Relaxed structures from a DFT study of Ta on Mg's site in MgAl2O4 (Fd-3m)

They can include metastable forms and reference structures, such as a clean host or a free molecule. Learned potentials proposed many of the starting structures, and made any amorphous part.

A periodic cell (Al24Mg11O48Ta, charge +3), relaxed in r2SCAN with forces of up to 0.17 eV/Å left:
84
Lattice="-8.0847 -4.0424 4.0424 -4.0424 4.0424 8.0847 -4.0424 8.0847 -4.0424" pbc="T T T"
Al -4.039 5.95 -2.019
O -5.916 6.193 -1.934
O -10.046 3.972 -0.056
O -4.121 6.204 -0.148
O -5.919 7.99 -0.143
Al -2.113 2.014 -0.003
Al -7.984 4.044 -0.006
Al -6.038 6.073 -0.017
O -3.952 1.898 0.118
O -6.137 4.171 0.099
O -7.977 5.957 0.102
Mg -7.078 1.009 1.017
Ta -11.119 5.056 1.006
Mg -7.072 9.094 1.002
O -3.951 0.115 1.902
O -10.217 1.9 1.906
O -2.107 1.894 1.897
O -7.986 4.175 1.889
O -6.136 5.962 1.884
Al -2.112 -0.005 2.016
Al -4.057 2.026 2.024
Al -6.037 4.041 2.019
Al -7.984 6.07 2.013
O -5.964 2.14 2.127
O -4.139 3.926 2.114
O -12.18 3.975 2.079
O -10.043 6.131 2.073
O -8.219 7.948 2.112
O -8.181 -0.146 2.156
Mg -5.053 -0.991 3.009
Mg -9.081 3.037 3.042
Mg -5.032 7.053 3.029
O -9.966 -0.146 3.941
O -4.151 2.129 3.929
O -5.945 3.952 3.919
O -8.227 6.148 3.896
O -10.01 7.947 3.903
O -8.145 -1.959 3.977
Al -8.086 0.1 4.036
Al -6.058 2.047 4.028
Al -4.044 4.034 4.017
Al -8.091 8.053 4.031
Al -12.128 4.045 4.138
O -10.233 4.175 4.138
O -12.019 5.957 4.146
Al -10.109 6.071 4.143
O -6.185 0.099 4.157
O -7.969 1.941 4.153
O -6.176 8.139 4.156
O -7.966 9.984 4.158
Mg -11.105 1.009 5.044
Mg -7.073 5.05 5.05
Mg -11.12 9.094 5.05
O -7.964 0.098 5.938
O -6.183 1.94 5.94
O -7.966 8.138 5.947
O -12.024 4.171 5.985
O -3.918 4.155 5.97
O -10.238 5.962 5.989
Al -6.064 0.1 6.058
Al -8.093 2.047 6.064
Al -10.103 4.041 6.086
Al -12.14 6.073 6.086
Al -6.05 8.047 6.072
O -9.994 2.14 6.158
O -8.203 3.952 6.177
O -5.919 6.141 6.203
O -14.057 6.193 6.206
O -12.267 7.99 6.204
Mg -9.113 -0.991 7.07
Mg -5.064 3.02 7.058
Mg -9.093 7.053 7.092
O -8.193 2.129 7.971
O -10.008 3.925 7.983
O -12.271 6.204 8.002
Al -10.098 2.026 8.064
Al -8.104 4.035 8.078
Al -14.142 5.952 8.084
O -10.22 0.115 8.171
O -12.004 1.898 8.169
O -6.152 4.155 8.205
Al -10.107 -0.006 10.009
O -10.225 1.893 10.015
Al -12.125 2.014 10.008

A periodic cell (Al24Mg11O48Ta, charge +1, atomic moments summing to 1.6 μB), relaxed in r2SCAN with forces of up to 0.36 eV/Å left:
84
Lattice="-8.0847 -4.0424 4.0424 -4.0424 4.0424 8.0847 -4.0424 8.0847 -4.0424" pbc="T T T"
Al -4.054 6.018 -2.012
O -5.963 6.165 -1.909
O -9.946 3.885 -0.153
O -4.154 6.165 -0.106
O -5.962 7.969 -0.106
Al -2.07 2.034 -0.017
Al -8.035 4.028 -0.012
Al -6.06 6.06 -0.001
O -3.942 1.907 0.109
O -6.16 4.15 0.111
O -7.982 5.947 0.114
Mg -7.063 1.008 1.006
Ta -11.12 5.058 1.001
Mg -7.073 9.096 1.008
O -3.94 0.112 1.903
O -10.221 1.921 1.9
O -2.121 1.904 1.901
O -7.978 4.157 1.904
O -6.16 5.949 1.909
Al -2.066 -0.012 2.029
Al -4.047 2.023 2.022
Al -6.054 4.036 2.023
Al -8.034 6.073 2.032
O -8.199 -0.1 2.118
O -5.955 2.129 2.133
O -4.148 3.925 2.129
O -8.184 7.982 2.134
O -12.282 3.886 2.169
O -9.944 6.216 2.173
Mg -5.043 -1.003 3.019
Mg -9.085 3.025 3.036
Mg -5.048 7.071 3.029
O -8.246 -1.864 3.882
O -10.007 -0.099 3.922
O -4.151 2.127 3.932
O -5.949 3.933 3.931
O -8.184 6.175 3.937
O -9.989 7.982 3.936
Al -8.098 0.047 4.025
Al -6.059 2.024 4.036
Al -4.044 4.037 4.035
Al -8.081 8.083 4.041
Al -12.137 4.027 4.085
O -10.22 4.159 4.139
O -12.008 5.944 4.135
Al -10.089 6.074 4.087
O -6.171 8.185 4.149
O -6.179 0.095 4.156
O -7.97 1.918 4.154
O -7.967 10.007 4.156
Mg -11.117 9.094 5.048
Mg -11.12 1.009 5.058
Mg -7.073 5.045 5.051
O -7.967 0.095 5.943
O -6.176 1.918 5.946
O -7.974 8.185 5.95
O -12.012 4.15 5.96
O -3.925 4.159 5.963
O -10.214 5.948 5.961
Al -6.05 0.045 6.073
Al -8.087 2.024 6.064
Al -10.101 4.035 6.066
Al -12.122 6.059 6.061
Al -6.065 8.084 6.058
O -9.991 2.128 6.167
O -8.194 3.932 6.171
O -14.029 6.166 6.162
O -5.962 6.177 6.162
O -12.226 7.968 6.163
Mg -9.105 -1.003 7.077
Mg -5.062 3.025 7.062
Mg -9.094 7.07 7.073
O -8.193 2.127 7.972
O -9.996 3.924 7.974
O -12.225 6.165 7.968
Al -10.102 2.022 8.076
Al -8.091 4.038 8.077
Al -14.132 6.018 8.069
O -10.218 0.112 8.184
O -12.014 1.907 8.182
O -6.165 4.158 8.196
O -10.222 1.903 10.006
Al -10.093 -0.012 10.059
Al -12.141 2.034 10.054

A periodic cell (Al24Mg11O48Ta, charge -1, atomic moments summing to 1.3 μB), relaxed in r2SCAN with forces of up to 0.23 eV/Å left:
84
Lattice="-8.0847 -4.0424 4.0424 -4.0424 4.0424 8.0847 -4.0424 8.0847 -4.0424" pbc="T T T"
Al -4.026 6.071 -2.008
O -5.968 6.14 -1.881
O -10.004 3.909 -0.169
O -4.136 6.181 -0.104
O -5.968 7.973 -0.099
Al -2.08 1.89 -0.02
Al -8.1 4.065 -0.014
Al -6.063 6.069 -0.003
O -3.994 1.879 0.102
O -6.192 4.166 0.102
O -7.979 5.978 0.126
Ta -11.154 5.459 0.969
Mg -7.096 9.142 0.972
Mg -7.115 0.975 1.054
O -2.219 1.835 1.896
O -7.991 4.193 1.912
O -6.157 5.968 1.903
Al -2.121 -0.049 2.038
O -4.071 0.075 1.967
O -10.167 1.888 1.955
Al -4.099 1.982 2.002
O -4.168 3.926 2.048
Al -6.072 4.044 1.994
Al -8.018 6.115 2.041
Al -10.047 -0.037 2.075
O -5.999 2.152 2.116
O -12.292 3.909 2.118
O -8.132 -0.241 2.212
O -9.911 6.297 2.211
O -8.121 8.029 2.192
Mg -5.041 7.09 3.019
Mg -5.229 -1.062 3.101
Mg -9.071 3.045 3.052
O -8.485 -2.842 3.637
O -4.14 2.157 3.857
O -5.949 3.971 3.88
Al -3.988 4.016 3.925
O -9.911 -0.241 3.991
Al -12.137 4.065 4.023
O -8.168 6.2 3.954
O -9.93 8.029 4.002
Al -6.036 2.108 4.071
O -10.211 4.194 4.132
O -11.997 5.978 4.143
Al -10.082 6.116 4.104
Al -8.028 8.109 4.094
Al -7.921 -0.081 4.201
O -7.941 1.932 4.181
O -6.12 8.205 4.187
O -7.939 10.012 4.184
O -6.002 0.299 4.267
Mg -11.068 0.975 5.007
Mg -7.085 5.025 5.038
Mg -11.15 9.142 5.026
O -3.859 4.008 5.737
O -12.02 4.167 5.931
O -6.103 2.098 6.019
O -10.219 5.969 5.965
O -7.935 8.205 6.002
O -7.855 0.299 6.12
Al -8.052 2.108 6.086
O -10.006 2.152 6.123
Al -10.129 4.044 6.051
Al -12.125 6.069 6.059
O -6.006 6.171 6.116
Al -5.971 0.214 6.152
O -8.243 3.971 6.174
O -14.004 6.141 6.155
O -12.222 7.973 6.155
Mg -9.022 -1.062 6.894
Mg -9.103 7.09 7.081
Mg -4.949 3.251 7.173
Al -10.121 1.982 8.024
O -8.265 2.157 7.982
O -10.075 3.926 7.955
O -12.227 6.181 7.987
O -10.156 0.075 8.052
O -12.02 1.879 8.128
Al -8.197 4.015 8.134
Al -14.13 6.071 8.097
O -6.385 4.008 8.264
O -10.226 1.835 9.903
Al -10.085 -0.049 10.001
Al -12.142 1.89 10.042

A periodic cell (Al24Mg11O48Ta, charge -3), relaxed in r2SCAN with forces of up to 0.46 eV/Å left:
84
Lattice="-8.0847 -4.0424 4.0424 -4.0424 4.0424 8.0847 -4.0424 8.0847 -4.0424" pbc="T T T"
Al -4.033 6.085 -2.017
O -5.974 6.12 -1.867
O -9.952 3.877 -0.168
O -4.155 6.168 -0.085
O -5.975 7.956 -0.075
Al -8.108 4.066 -0.016
Al -6.065 6.063 0.01
O -3.981 1.89 0.136
Al -1.921 1.981 0.138
O -6.182 4.155 0.119
O -7.953 5.973 0.124
Mg -7.067 1.006 1.01
Mg -7.103 9.156 0.954
O -10.197 1.918 1.92
O -7.984 4.194 1.915
O -6.162 5.976 1.924
O -4.147 0.047 1.983
O -2.341 1.797 2.026
Al -4.144 1.958 2.031
Al -6.078 4.063 2.019
Al -8.048 6.115 2.025
O -8.185 -0.084 2.103
Al -2.128 -0.059 2.064
Al -10.056 -0.005 2.06
O -6.018 2.175 2.132
O -4.192 3.941 2.07
O -12.285 3.878 2.163
O -9.924 6.282 2.193
O -8.128 8.035 2.183
Mg -9.089 3.05 3.028
Mg -5.023 7.093 3.042
Mg -5.336 -1.124 3.138
O -8.498 -3.086 3.622
O -10.011 -0.083 3.933
O -4.182 2.173 3.884
O -5.959 3.999 3.904
Al -3.967 4.033 3.944
Al -12.134 4.066 4.008
O -8.162 6.205 3.955
O -9.934 8.035 3.988
Al -7.996 -0.049 4.124
Al -6.044 2.126 4.085
O -10.203 4.195 4.132
Al -10.091 6.114 4.069
Al -8.038 8.117 4.079
O -7.943 1.963 4.174
O -11.994 5.973 4.163
O -6.144 8.206 4.167
O -7.954 10.006 4.163
O -5.992 0.328 4.296
Ta -7.264 -2.395 4.853
Mg -11.163 9.156 5.012
Mg -11.107 1.007 5.05
Mg -7.024 5.098 5.093
O -3.787 3.983 5.726
O -11.997 4.155 5.933
O -6.106 2.131 6.011
Al -10.098 4.063 6.038
O -10.193 5.976 5.956
O -7.95 8.206 5.973
Al -5.976 0.226 6.14
O -7.822 0.33 6.124
Al -8.031 2.128 6.074
O -9.986 2.176 6.1
O -13.983 6.12 6.143
Al -12.106 6.062 6.051
O -12.19 7.955 6.143
O -8.214 3.999 6.157
O -5.92 6.211 6.2
Mg -8.978 -1.126 6.779
Mg -9.074 7.092 7.094
Mg -4.964 3.227 7.153
O -8.234 2.173 7.934
O -10.047 3.941 7.924
O -10.133 0.044 7.97
Al -10.087 1.956 7.973
O -12.201 6.168 7.961
O -11.982 1.889 8.134
Al -14.133 6.085 8.083
Al -8.175 4.032 8.151
O -6.392 3.983 8.328
O -10.086 1.799 9.776
Al -10.051 -0.057 9.988
Al -11.972 1.983 10.201

A periodic cell (Al24Mg11O48Ta, charge -3, atomic moments summing to 1.4 μB), relaxed in r2SCAN with forces of up to 0.29 eV/Å left:
84
Lattice="-8.0847 -4.0424 4.0424 -4.0424 4.0424 8.0847 -4.0424 8.0847 -4.0424" pbc="T T T"
Al -4.034 6.09 -2.016
O -5.969 6.121 -1.847
O -0.61 1.065 -0.458
O -9.936 3.889 -0.183
O -4.143 6.186 -0.087
O -5.966 7.977 -0.089
Al -2.069 1.981 0.02
Al -8.092 4.072 -0.011
Al -6.055 6.07 0.018
O -3.997 1.872 0.12
O -6.166 4.159 0.123
O -7.938 5.977 0.128
Ta -11.31 5.536 0.848
Mg -7.075 0.996 1.035
Mg -7.086 9.159 0.971
O -2.271 1.81 1.926
O -10.187 1.921 1.929
O -7.969 4.191 1.919
O -6.152 5.982 1.928
O -4.137 0.065 2.009
Al -4.117 1.965 2.032
Al -6.065 4.061 2.018
Al -8.052 6.122 2.028
O -8.183 -0.122 2.137
Al -2.143 -0.068 2.053
Al -10.061 -0.003 2.052
O -6 2.171 2.135
O -12.284 3.888 2.142
O -4.176 3.933 2.073
O -9.888 6.304 2.208
O -8.112 8.054 2.187
Mg -9.08 3.055 3.032
Mg -5.018 7.092 3.062
Mg -5.34 -1.146 3.166
O -10.015 -0.14 3.949
O -4.151 2.169 3.88
O -5.936 3.988 3.906
Al -3.961 4.032 3.964
Al -12.128 4.076 4.008
O -8.155 6.218 3.957
O -9.929 8.055 3.998
Al -6.035 2.118 4.089
O -10.204 4.197 4.125
Al -10.084 6.125 4.052
Al -8.033 8.132 4.077
Al -7.95 -0.078 4.157
O -7.938 1.969 4.172
O -11.991 5.979 4.161
O -6.135 8.237 4.161
O -7.941 10.033 4.166
O -6.007 0.32 4.292
Mg -11.102 1.002 5.04
Mg -11.155 9.184 5.009
Mg -7.053 5.073 5.059
O -3.762 3.991 5.761
O -12.002 4.159 5.933
O -10.191 5.972 5.947
Al -14.066 8.031 5.949
O -6.093 2.124 6.007
Al -10.106 4.061 6.037
O -7.961 8.24 5.974
Al -5.978 0.192 6.144
O -7.832 0.351 6.127
Al -8.027 2.133 6.069
O -10 2.176 6.094
O -13.964 6.129 6.141
Al -12.094 6.067 6.054
O -6.044 6.256 6.13
O -12.164 7.96 6.142
O -8.225 3.992 6.161
Mg -8.955 -1.095 6.799
Mg -9.08 7.097 7.072
Mg -4.976 3.252 7.162
O -8.266 2.156 7.928
O -10.061 3.939 7.931
O -10.135 0.034 7.975
Al -10.1 1.949 7.97
O -12.189 6.174 7.972
Al -14.122 6.097 8.08
O -11.981 1.88 8.154
Al -8.203 4 8.165
O -6.441 3.874 8.345
O -10.058 1.795 9.773
Al -11.945 1.953 10.248

A periodic cell (Al24Mg11O48Ta, charge -2, atomic moments summing to 0.6 μB), relaxed in r2SCAN with forces of up to 0.49 eV/Å left:
84
Lattice="-8.0847 -4.0424 4.0424 -4.0424 4.0424 8.0847 -4.0424 8.0847 -4.0424" pbc="T T T"
Al -4.025 6.077 -2.009
O -5.969 6.135 -1.879
O -9.981 3.875 -0.157
O -4.14 6.169 -0.09
O -5.96 7.976 -0.096
Al -2.069 1.919 0.007
Al -8.114 4.072 -0.009
Al -6.055 6.068 0
O -3.997 1.883 0.106
O -6.186 4.159 0.11
O -7.938 5.982 0.123
Ta -11.22 5.623 0.9
Mg -7.091 0.987 1.039
Mg -7.09 9.147 0.963
O -2.262 1.833 1.918
O -10.17 1.885 1.947
O -7.983 4.198 1.914
O -6.155 5.974 1.913
Al -2.103 -0.047 2.045
O -4.095 0.064 1.979
Al -4.111 1.971 2.014
Al -6.07 4.056 1.998
Al -8.033 6.122 2.028
Al -10.054 -0.025 2.061
O -6 2.163 2.125
O -12.273 3.872 2.137
O -4.173 3.93 2.054
O -8.152 -0.197 2.161
O -9.907 6.308 2.21
O -8.116 8.041 2.189
Mg -9.085 3.058 3.032
Mg -5.036 7.097 3.02
Mg -5.277 -1.107 3.144
O -8.506 -2.868 3.618
O -4.142 2.171 3.867
O -5.944 3.985 3.885
Al -3.966 4.022 3.926
O -9.954 -0.199 3.964
Al -12.126 4.071 4.004
O -8.164 6.207 3.953
O -9.928 8.042 4.001
Al -6.027 2.13 4.081
O -10.203 4.198 4.133
Al -10.088 6.122 4.084
Al -8.031 8.115 4.086
Al -7.942 -0.026 4.17
O -7.942 1.957 4.174
O -11.995 5.982 4.177
O -6.128 8.21 4.175
O -7.941 10.009 4.176
O -5.985 0.337 4.282
Mg -11.077 0.985 5.024
Mg -7.075 5.044 5.041
Mg -11.155 9.147 5.026
O -3.836 4.015 5.735
O -12.007 4.16 5.931
O -6.094 2.13 6.023
Al -10.119 4.056 6.046
O -10.204 5.974 5.961
O -7.941 8.209 5.989
O -7.836 0.335 6.129
Al -8.035 2.129 6.088
O -9.992 2.162 6.115
O -13.996 6.136 6.149
Al -12.117 6.068 6.061
O -5.998 6.19 6.119
Al -5.965 0.231 6.151
O -8.232 3.985 6.172
O -12.212 7.975 6.157
Mg -8.975 -1.103 6.845
Mg -9.097 7.096 7.081
Mg -4.935 3.268 7.182
O -10.064 3.931 7.943
O -10.14 0.063 8.022
Al -10.104 1.971 8.003
O -8.251 2.169 7.972
O -12.208 6.17 7.977
O -12.01 1.883 8.121
Al -14.127 6.079 8.093
Al -8.193 4.02 8.152
O -6.385 4.012 8.281
O -10.194 1.832 9.848
Al -10.072 -0.046 10.014
Al -12.103 1.92 10.054

A periodic cell (Al24Mg11O48Ta, charge -2, atomic moments summing to 2 μB), relaxed in r2SCAN with forces of up to 0.14 eV/Å left:
84
Lattice="-8.0847 -4.0424 4.0424 -4.0424 4.0424 8.0847 -4.0424 8.0847 -4.0424" pbc="T T T"
Al -4.026 6.086 -2.006
O -5.965 6.142 -1.869
O -9.974 3.896 -0.168
O -4.135 6.182 -0.09
O -5.962 7.983 -0.091
Al -2.075 1.909 -0.013
Al -8.101 4.079 -0.009
Al -6.054 6.076 0.008
O -3.996 1.878 0.104
O -6.18 4.166 0.109
O -7.943 5.986 0.124
Ta -11.215 5.49 0.901
Mg -7.1 0.985 1.047
Mg -7.088 9.159 0.97
O -2.24 1.833 1.906
O -10.168 1.903 1.949
O -7.981 4.198 1.914
O -6.156 5.975 1.914
Al -2.116 -0.048 2.047
O -4.094 0.069 1.982
Al -4.105 1.975 2.007
O -4.167 3.93 2.049
Al -6.07 4.055 1.998
Al -8.042 6.13 2.036
Al -10.054 -0.019 2.063
O -5.998 2.162 2.119
O -12.285 3.896 2.143
O -8.149 -0.21 2.171
O -9.879 6.324 2.238
O -8.105 8.058 2.194
Mg -9.074 3.058 3.043
Mg -5.042 7.1 3.026
Mg -5.265 -1.091 3.149
O -8.565 -2.866 3.552
O -4.138 2.162 3.854
O -5.941 3.978 3.884
Al -3.967 4.014 3.921
O -9.946 -0.21 3.967
Al -12.125 4.08 4.015
O -8.152 6.22 3.964
O -9.922 8.059 4.012
Al -6.031 2.119 4.08
O -10.203 4.198 4.136
Al -10.081 6.13 4.075
Al -8.029 8.128 4.088
Al -7.928 -0.071 4.188
O -7.941 1.948 4.175
O -11.993 5.987 4.174
O -6.122 8.23 4.177
O -7.936 10.033 4.181
O -5.99 0.327 4.275
Mg -11.07 0.985 5.017
Mg -7.084 5.037 5.033
Mg -11.146 9.158 5.028
O -3.826 3.986 5.72
O -12.008 4.166 5.937
O -6.1 2.116 6.017
Al -10.119 4.056 6.046
O -10.203 5.975 5.961
O -7.939 8.23 5.994
Al -5.967 0.195 6.15
O -7.842 0.327 6.126
Al -8.037 2.119 6.086
O -9.998 2.162 6.119
Al -12.109 6.076 6.062
O -6.031 6.211 6.086
O -8.233 3.978 6.175
O -13.986 6.143 6.152
O -12.208 7.983 6.156
Mg -8.968 -1.09 6.852
Mg -9.091 7.1 7.075
Mg -4.953 3.265 7.163
O -10.068 3.93 7.949
O -10.135 0.068 8.024
Al -10.11 1.975 8.012
O -8.263 2.162 7.979
O -12.207 6.182 7.982
O -12.013 1.878 8.121
Al -14.123 6.086 8.091
Al -8.196 4.013 8.15
O -6.397 3.985 8.291
O -10.21 1.833 9.877
Al -10.07 -0.048 10.001
Al -12.129 1.909 10.043

A periodic cell (Al24Mg11O48Ta, charge +2, atomic moments summing to 0.8 μB), relaxed in r2SCAN with forces of up to 0.19 eV/Å left:
84
Lattice="-8.0847 -4.0424 4.0424 -4.0424 4.0424 8.0847 -4.0424 8.0847 -4.0424" pbc="T T T"
Al -4.049 5.97 -2.014
O -5.94 6.172 -1.921
O -10.013 3.903 -0.093
O -4.141 6.175 -0.127
O -5.932 7.974 -0.134
Al -2.078 2.03 0
Al -8.023 4.029 -0.002
Al -6.054 6.06 -0.009
O -3.937 1.907 0.114
O -6.159 4.154 0.105
O -7.987 5.947 0.102
Mg -7.067 1.01 1.011
Ta -11.122 5.051 1.001
Mg -7.069 9.09 0.998
O -3.934 0.116 1.903
O -10.22 1.906 1.902
O -2.106 1.898 1.904
O -7.989 4.167 1.899
O -6.159 5.956 1.895
Al -2.075 -0.013 2.014
Al -4.047 2.027 2.023
Al -6.048 4.04 2.021
Al -8.024 6.073 2.012
O -8.189 -0.116 2.137
O -5.956 2.136 2.13
O -12.214 3.903 2.112
O -4.144 3.928 2.125
O -10.016 6.198 2.108
O -8.203 7.968 2.121
Mg -5.044 -0.99 3.012
Mg -9.084 3.029 3.039
Mg -5.039 7.057 3.025
O -8.175 -1.882 3.945
O -9.984 -0.116 3.933
O -4.149 2.132 3.931
O -5.948 3.948 3.926
O -8.217 6.159 3.906
O -10.001 7.968 3.92
Al -8.092 0.087 4.03
Al -6.057 2.041 4.032
Al -4.044 4.04 4.03
Al -8.088 8.064 4.035
Al -12.124 4.028 4.101
O -10.223 4.167 4.135
O -12.02 5.947 4.137
Al -10.11 6.074 4.1
O -6.18 0.105 4.155
O -7.967 1.938 4.155
O -6.175 8.151 4.152
O -7.967 9.991 4.156
Mg -11.111 1.01 5.055
Mg -7.072 5.056 5.05
Mg -11.125 9.09 5.054
O -7.967 0.105 5.942
O -6.179 1.935 5.943
O -7.971 8.151 5.948
O -12.018 4.154 5.964
O -3.925 4.161 5.971
O -10.227 5.956 5.965
Al -6.057 0.084 6.066
Al -8.09 2.041 6.066
Al -10.101 4.04 6.075
Al -12.132 6.06 6.069
Al -6.057 8.064 6.065
O -9.992 2.136 6.166
O -8.196 3.948 6.175
O -14.044 6.171 6.182
O -5.93 6.159 6.192
O -12.257 7.974 6.191
Mg -9.11 -0.99 7.078
Mg -5.063 3.022 7.059
Mg -9.097 7.057 7.084
O -8.191 2.132 7.974
O -9.998 3.928 7.978
O -12.25 6.175 7.981
Al -10.099 2.027 8.076
Al -8.092 4.04 8.078
Al -14.137 5.97 8.073
O -10.219 0.116 8.187
O -12.008 1.907 8.184
O -6.15 4.161 8.197
Al -10.108 -0.013 10.046
O -10.218 1.898 10.016
Al -12.122 2.03 10.043

A periodic cell (Al24Mg11O48Ta, charge +2, atomic moments summing to 0.8 μB), relaxed in r2SCAN with forces of up to 0.28 eV/Å left:
84
Lattice="-8.0847 -4.0424 4.0424 -4.0424 4.0424 8.0847 -4.0424 8.0847 -4.0424" pbc="T T T"
Al -4.053 5.951 -2.003
O -5.939 6.162 -1.92
O -10.006 3.954 -0.076
O -4.148 6.156 -0.112
O -5.94 7.964 -0.121
Al -2.095 2.019 -0.024
Al -8.044 4.034 0.001
Al -6.06 6.045 -0.002
O -3.938 1.89 0.114
O -6.166 4.14 0.102
O -7.971 5.943 0.1
Mg -7.073 1.01 0.998
Ta -11.254 5.038 1.003
Mg -7.077 9.078 1.01
O -3.933 0.104 1.903
O -10.233 1.893 1.907
O -2.075 1.882 1.887
O -7.974 4.148 1.901
O -6.165 5.939 1.9
Al -2.088 -0.03 2.03
Al -4.051 2.013 2.022
Al -6.05 4.025 2.017
Al -8.043 6.047 2.009
O -8.2 -0.118 2.113
O -5.953 2.12 2.126
O -4.138 3.909 2.119
O -10.009 6.125 2.084
O -8.219 7.947 2.116
O -12.213 3.879 2.162
Mg -5.049 -1.013 3.016
Mg -9.096 3.028 3.027
Mg -5.057 7.05 3.026
O -8.166 -1.881 3.882
O -9.984 -0.136 3.923
O -4.143 2.116 3.925
O -5.941 3.926 3.924
O -8.224 6.143 3.908
O -10.016 7.941 3.906
Al -8.091 0.086 4.007
Al -6.056 2.023 4.028
Al -4.041 4.025 4.023
Al -8.099 8.049 4.026
O -6.186 0.095 4.139
O -7.974 1.931 4.145
Al -12.138 4.009 4.133
O -10.235 4.145 4.149
O -12.024 5.93 4.14
Al -10.113 6.051 4.099
O -6.19 8.153 4.144
O -7.983 9.984 4.16
Mg -7.076 5.037 5.038
Mg -11.105 0.994 5.055
Mg -11.121 9.075 5.051
O -7.974 0.084 5.925
O -6.184 1.905 5.935
O -7.98 8.139 5.944
Al -6.069 0.038 6.049
O -12.025 4.147 5.982
O -3.925 4.157 5.966
O -10.234 5.946 5.971
Al -8.089 2.025 6.058
Al -10.101 4.032 6.077
Al -12.14 6.057 6.075
Al -6.064 8.057 6.051
O -9.99 2.127 6.165
O -8.191 3.934 6.177
O -5.937 6.15 6.172
O -14.059 6.178 6.191
O -12.26 7.968 6.185
Mg -5.065 2.999 7.04
Mg -9.106 -0.997 7.084
Mg -9.103 7.046 7.085
O -8.184 2.121 7.969
O -9.992 3.922 7.976
O -12.268 6.178 7.983
Al -10.095 2.017 8.07
Al -8.087 4.024 8.076
Al -14.155 5.987 8.08
O -10.221 0.108 8.182
O -12.011 1.894 8.161
O -6.119 4.151 8.203
Al -10.108 -0.009 10.048
O -10.222 1.9 9.994
Al -12.128 2.028 10.006

A periodic cell (Al24Mg11O48Ta, atomic moments summing to 2.1 μB), relaxed in r2SCAN with forces of up to 0.44 eV/Å left:
84
Lattice="-8.0847 -4.0424 4.0424 -4.0424 4.0424 8.0847 -4.0424 8.0847 -4.0424" pbc="T T T"
Al -4.072 6.001 -2.011
O -5.995 6.152 -1.903
O -9.98 3.9 -0.159
O -4.18 6.156 -0.088
O -5.978 7.972 -0.105
Al -2.089 2.036 -0.023
Al -8.111 4.05 -0.003
Al -6.084 6.053 -0.002
O -3.973 1.898 0.092
O -6.191 4.151 0.11
O -7.981 5.964 0.114
Mg -7.08 1.008 0.992
Mg -7.087 9.114 0.997
Ta -11.344 5.267 1.22
O -3.981 0.087 1.901
O -10.244 1.898 1.911
O -2.223 1.901 1.901
O -7.976 4.167 1.911
O -6.171 5.96 1.912
Al -2.097 -0.018 2.034
Al -4.086 2.011 2.011
Al -6.077 4.041 2.011
Al -8.038 6.084 2.027
O -8.217 -0.092 2.098
O -5.976 2.127 2.122
O -4.176 3.922 2.111
O -8.191 8.005 2.133
O -12.305 3.8 2.17
O -9.882 6.231 2.174
Mg -5.092 -1.038 3.033
Mg -9.127 3.053 2.996
Mg -5.068 7.081 3.033
O -8.251 -1.87 3.78
O -10.02 -0.104 3.922
O -4.181 2.122 3.916
O -5.959 3.94 3.913
O -8.192 6.191 3.946
O -10.01 7.991 3.935
Al -8.119 0.062 4.016
Al -6.077 2.04 4.029
Al -4.036 4.027 4.012
Al -8.091 8.092 4.035
O -7.985 1.949 4.121
Al -12.162 4.032 4.097
O -10.245 4.17 4.131
Al -10.112 6.088 4.092
O -6.189 8.197 4.145
O -6.206 0.103 4.155
O -12.03 5.954 4.219
O -7.998 9.986 4.158
Mg -7.085 5.045 5.036
Mg -11.151 9.098 5.04
Mg -11.128 1.007 5.063
O -7.986 0.193 5.937
O -6.171 1.953 5.937
O -3.941 4.151 5.911
Al -8.093 2.055 6.045
O -12.025 4.142 5.972
O -10.219 5.947 5.971
Al -6.078 8.085 6.043
O -7.995 8.177 5.954
Al -6.064 0.068 6.074
Al -10.122 4.045 6.064
Al -12.144 6.069 6.087
O -5.985 6.182 6.141
O -10.003 2.147 6.15
O -8.209 3.943 6.161
O -14.05 6.162 6.165
O -12.238 7.975 6.167
Mg -9.044 -1.074 6.997
Mg -5.038 3.053 7.075
Mg -9.121 7.077 7.078
O -8.2 2.145 7.954
O -10.011 3.923 7.962
O -12.244 6.168 7.977
O -10.204 0.083 8.148
Al -10.103 2 8.055
Al -8.112 4.038 8.076
Al -14.169 6.075 8.079
O -12.021 1.903 8.15
O -6.178 4.164 8.198
O -10.229 1.905 9.953
Al -12.146 2.025 10.02
Al -10.112 -0.008 10.083
